Simulation summary

At the SCAN level, Pd3Si [Pm-3m] (on the lattice of Ni3Si) shows a DOS within ~0.2 eV of EF of 0.238 states/eV per atom and an average band velocity magnitude at EF of 3.693 10⁵ m/s.
At the HSE06 level, orthorhombic LuAcS3 [Cmcm] (with the lattice vectors of AcLuSe3) shows a minimum optical phonon frequency ω_min at the Γ point (imaginary modes negative) of 43.96 cm-1.
At the HISS+SOC level, orthorhombic AuMgRbS2 [Cmme] shows a theoretical band gap Eg of 3.17 eV.
At the rVV10 level, tetragonal CeNI [P4/nmm] shows a bulk modulus B0 of 39 GPa.
At the PBEsol level, trigonal Au2LaBaAs2 [P-3m1] shows an elastic tensor component C33 of 89.04 GPa, an elastic tensor component C44 of 34.83 GPa, an isotropically averaged Drude plasma energy of 2.505 eV, a bare in-plane plasma frequency ωp,ab of 3.048 eV, a c-axis Drude plasma frequency of 0.489 eV and a (ρλ)_avg over directions of 29.22 10⁻¹⁶ Ω m².
At the HSE06 level, rhombohedral NaNSe3 [R-3c] shows a theoretical band gap Eg of 0.00 eV.
At the PET-MAD-S 1.6+D3(BJ) (machine-learned potential) level, 4H-zinc sulfide (ε_[0001] = +1%, uniaxial) shows a V/N of 19.4 Å^3/atom. Measurements on unstrained ZnS (4-layer polytype, P63mc) find a volume of 19.81 Å³/atom (diffraction).
At the PBEsol level, cubic RhVTaTi [F-43m] shows a bulk modulus B0 of 210 GPa.